CaSc2TiO6 in Imm2 by MACE-MPA-0+D3(BJ) (machine-learned potential) -> volume 12.2 Å³/atom
Cs3CoGe4 in Pmmn by DFT (PBE) -> volume 36.4 Å³/atom
Zn3GeTe in Pmmm by DFT (LDA) -> volume 21.0 Å³/atom
Sc2O3 in R3m, +2.4% uniaxial strain along [11-20] by DFT (PBE) -> volume 12.6 Å³/atom; vs observed: unstrained Sc2O3 (Ia-3): volume = 11.80 Å³/atom (diffraction)
TiO2 in P42/nmc by DFT (LDA) -> volume 9.3 Å³/atom; vs observed: TiO2 (P42/mnm): volume = 10.41 Å³/atom (diffraction)
SiC3 in Imm2 by GFN1-xTB (tight binding) -> volume 8.4 Å³/atom
In2GaSb3 in I-4m2 by DFT (PBEsol) -> volume 32.6 Å³/atom
CaC2-II by DFT (LDA) -> volume 15.0 Å³/atom; vs observed: CaC2 (P-1): volume = 16.32 Å³/atom (diffraction)
ordered Pt2Si0.5Ge0.5 in P-6m2 by MACE-MPA-0 (machine-learned potential) -> volume 15.3 Å³/atom
ordered Hg0.5Zn0.5Se in P3m1 by PET-OMAD-S (machine-learned potential) -> volume 25.4 Å³/atom
ordered GaSb0.5As0.5 in P-4m2, -1.5% biaxial strain in the (100) plane by DFT (LDA) -> volume 24.4 Å³/atom
In2B3As2Sb3 in Cm by PET-OMat-S (machine-learned potential) -> volume 21.2 Å³/atom